DFT results

Calculations on Ba2MgZnAs4 (I-4m2) with HSE06 (remark: doubtful: it includes the strain energy of another functional's geometry) yield a formation energy from the elements of -0.9 eV/atom.
Calculations on tantalum arsenide (I4_1md, #109) (ε_[100] = -1%, uniaxial) with HSE06 yield a strain-induced change in total energy of 1.298 meV atom⁻¹ and a tension-positive uniaxial stress of -2.415 GPa.
Calculations on Y2Ag2Al3 (C2/m, #12) with vdW-DF3-opt2 (remark: doubtful: it includes the strain energy of another functional's geometry) yield a formation energy from the elements of -0.4 eV/atom.
With PBEsol, we obtain for SrTa4O11 (P6_322, #182) an average volume per atom of 13 Å^3/atom. When it is measured, the volume is 13.05 Å³/atom (295 K, diffraction).
Calculations on VFeRhPt (Pmmm, #47) with LAK (remark: doubtful) yield a magnetic moment of 0.4 μ_B/atom.
Calculations on SrMnSn (P4/nmm, #129) (at p = 0.5 GPa) with HSE06 yield a magnetic moment of 0.0 μ_B/atom.
With SOGGA, we obtain for TaCu2Al (P6_3/mmc, #194) an average volume per atom of 14 Å^3/atom.
Calculations on Fe2TlSe3 (Cmcm) (on the lattice of Fe2TlS3) with PBEsol+DMFT yield a theoretical band gap of 0.0 eV.
With DD-RSH-CAM, we obtain for ScAl2N3 (Amm2) a theoretical band gap of 3.8 eV.
With r2SCAN, we obtain for SnGe5SeTe5 (Cm, #8) (ε_[001] = +1.5%, uniaxial) a theoretical band gap of 0.5 eV.
Calculations on stannite Ag2ZnSiSe4 (I-42m) (-1% biaxial strain in the (001) plane) with SevenNet-l3i5 (machine-learned potential) yield a strain-induced change in total energy of 0.840 meV atom⁻¹ and an average in-plane stress (tensile positive) of -0.537 GPa.
With PBEsol, we obtain for Y5CoHg4 (P4/mmm, #123) an electronic density of states near the Fermi level (within about 0.2 eV) of 0.886 states/eV per atom, a spin polarisation in the vicinity of the Fermi level of -4.67 % and a highest spin moment of any atom of 0.951 μB.
Calculations on CdNiC2O6 (R-3) with r2SCAN yield a harmonic average of the effective mass of holes over crystal directions of 1.810 m₀ and a highest spin moment of any atom of 1.714 μB.
With rSCAN, we obtain for LuGaO3 (Pm-3m) an average volume per atom of 11 Å^3/atom.
Calculations on NbCu3 (Fm-3m, #225) with LDA yield an electronic density of states near the Fermi level (within about 0.2 eV) of 0.371 states/eV per atom and an average Fermi velocity of 4.044 10⁵ m/s.
Calculations on ordered W0.5Mo0.5S0.5Se1.5 (Pm, #6) (ε_[010] = +0.8%, uniaxial) with r2SCAN+D3(BJ) yield a harmonic average of the effective mass of holes over crystal directions of 0.832 m₀, a strain-induced change in total energy of 0.694 meV atom⁻¹ and a tension-positive uniaxial stress of 1.497 GPa.
With HSE12s, we obtain for hexagonal close-packed aluminum (ε_[0001] = +0.8%, uniaxial) an electronic density of states near the Fermi level (within about 0.2 eV) of 0.364 states/eV per atom and an average Fermi velocity of 16.66 10⁵ m/s.
With HSE06, we obtain for Ca6In2O (Fm-3m) an average volume per atom of 28 Å^3/atom.
Calculations on HfMnCoRh (F-43m, #216) (ε_[001] = -0.5%, uniaxial) with PBEsol yield an electronic density of states near the Fermi level (within about 0.2 eV) of 0.532 states/eV per atom, an average Fermi velocity of 3.111 10⁵ m/s, a spin polarisation in the vicinity of the Fermi level of 8.04 %, a highest spin moment of any atom of 3.426 μB, a strain-induced change in total energy of 0.068 meV atom⁻¹ and a tension-positive uniaxial stress of -0.366 GPa.
Calculations on MgAl2O4 spinel (Fd-3m) (-1.5% biaxial strain in the (110) plane, other dimensions held) with r2SCAN yield a m_e* of 0.40 m₀.
With SevenNet-0 (machine-learned potential), we obtain for CrHfTaC3 (Imm2) a lowest zone-centre optic mode frequency (negative when imaginary) of 103.2 1/cm.
Calculations on CaCo3CuB (P6/mmm, #191) ((0001) biaxial strain, ε = -0.75%) with PBEsol yield a (0001) out-of-plane strain of 0.652 %.
Calculations on Co12Ag3Pd (P-6m2, #187) with PBEsol yield an electronic density of states near the Fermi level (within about 0.4 eV) of 0.980 states/eV per atom, a spin polarisation in the vicinity of the Fermi level of -60.46 % and a highest spin moment of any atom of 1.643 μB.
With PBEsol+DMFT, we obtain for TiCoIrAg (P4_222, #93) a largest long-lived d-shell local moment in the paramagnetic state of 0.801 μB, a largest instantaneous d-electron local moment of 1.597 μB and a quasi-particle mass in units of the bare band mass of 2.103.
Calculations on Cs3Rb2AuSbP (R3m, #160) with PET-OMAD-S (machine-learned potential) (remark: without LO-TO splitting) yield a highest phonon wavenumber at q = 0 (without LO–TO splitting) of 309 1/cm.
With LDA, we obtain for Mg2Co2Pb (P4/mbm, #127) a theoretical band gap of 0.0 eV.
Calculations on Sn2CdS3 (I4/mmm) with rVV10 yield an electronic density of states near the Fermi level (within about 0.2 eV) of 0.057 states/eV per atom, a single-crystal elastic constant C11 of 83.18 GPa, a single-crystal elastic constant C12 of 44.14 GPa, a single-crystal elastic constant C13 of 23.24 GPa, a single-crystal elastic constant C33 of 109.6 GPa and a single-crystal elastic constant C44 of -1.96 GPa.
With PBEsol, we obtain for SrLaFe2O5 (P4/mmm, #123) a lowest zone-centre optic mode frequency (negative when imaginary) of 80.36 1/cm.
Calculations on CuTi2Sb3 (P-4m2, #115) (+3.6% shear, axes [100] and [001]) with LDA yield an electronic density of states near the Fermi level (within about 0.2 eV) of 0.744 states/eV per atom, a strain-induced change in total energy of 4.013 meV atom⁻¹ and a τ_shear of 1.904 GPa.
With r2SCAN, we obtain for Al4ZrNbO10 (Amm2) a ρ of 4.278 g/cm3, an average distance from each atom to its closest neighbor of 1.876 Å, a unit-cell edge length a of 10.19 Å, a cell length b of 3.629 Å, a c lattice constant of 9.493 Å and an average distance from the Nb site to its 6 nearest neighbors of 2.056 Å.
With HSE06, we obtain for AgSbH6 (I4/mmm, #139) a theoretical band gap of 0.0 eV.
Calculations on ScGaAl2O6 (P-3m1, #164) (ε_[0001] = +3%, uniaxial) with GW (G0W0 from PBE) yield a theoretical minimum vertical band gap of 5.413 eV.